DFT results

PBEsol run on SrPbHf₂O₆ (Pmma, No. 51), Pmma atomic arrangement with 33% mixed pairs finished: median optical transition energy = 6.905 eV, energy per atom referenced to the Imm2 atomic arrangement = 0.113 meV atom⁻¹
r²SCAN run on Ti₂Si₂MoC₅ (P3m1, No. 156), P3m1 atomic arrangement with 12% mixed pairs finished: E_f = -0.08 eV atom⁻¹
PBE0 run on HgZnSSe (R3m), +1.5% biaxial strain in the (0001) plane finished: calculated band gap E_g = 1.46 eV
BEEF-vdW run on Rb₂ZnH₄ (I4/mmm, No. 139) (remark: doubtful) finished: hole effective mass m_h* harmonically averaged over directions = 0.621 m₀
r²SCAN run on rubidium tetrachloroaurate (RbAuCl₄) (C2/c, No. 15) finished: calculated band gap E_g = 2.19 eV [experiment: optical gap = 2.37 eV (layered ABX4 type, monoclinic, powder absorption spectroscopy)]
r²SCAN run on Y₄SnAsS₂ (P2/m, No. 10) finished: electronic density of states near the Fermi level (within about 0.2 eV) = 0.277 states/eV per atom, Voigt–Reuss–Hill shear modulus = 48.61 GPa, VRH Young's modulus = 120.0 GPa, VRH Poisson's ratio = 0.235, speed of sound (longitudinal, polycrystalline) = 5.185 km s⁻¹, aggregate shear-wave velocity V_S = 3.052 km s⁻¹
MACE-MPA-0 (machine-learned potential) run on Zn2SiTe4 (I-42m) finished: E_f = -0.30 eV atom⁻¹
PET-OMat-S (machine-learned potential) run on KTiCl₃ (P6₃/mmc, No. 194) finished: E_f = -1.81 eV atom⁻¹
mTASK run on SrSnO3 (Imma), +1.2% uniaxial strain along [010] finished: conduction-band effective mass = 0.33 m₀
GFN1-xTB (tight binding) run on PbTe (P63/mmc), started as NiAs type finished: average volume per atom = 30.1 Å3/atom [experiment: PbTe (Fm-3m): volume = 33.36 Å³/atom (120 K, diffraction)]
PET-OMat-S (machine-learned potential) run on NiCo₃Ag₃Cu (P-4m2, No. 115) finished: E_f = 0.34 eV atom⁻¹
SevenNet-l3i5+D3(BJ) (machine-learned potential) run on C₂₄H₁₅F₆O₈AsS₈ (P-1, No. 2) finished: E_f = -0.48 eV atom⁻¹
LDA run on TiSnPtS₆ (R3, No. 146), biaxially strained by -1% in the (0001) plane finished: calculated smallest valence-to-conduction band gap at the same k-point = 0.777 eV
r²SCAN+D3(BJ) run on O1-nickel dioxide finished: conduction-band effective mass = 0.84 m₀
r²SCAN+D3(BJ) run on C₁₆H₁₀ZnN₄O₂ (P-1, No. 2), [100] axis strained by +2.4%, remaining dimensions unchanged (remark: doubtful) finished: hole effective mass m_h* harmonically averaged over directions = 2.690 m₀
HSE06 run on BaCu2SnGe (I4mm), -1.2% biaxial strain in the (001) plane finished: average volume per atom = 21.9 Å3/atom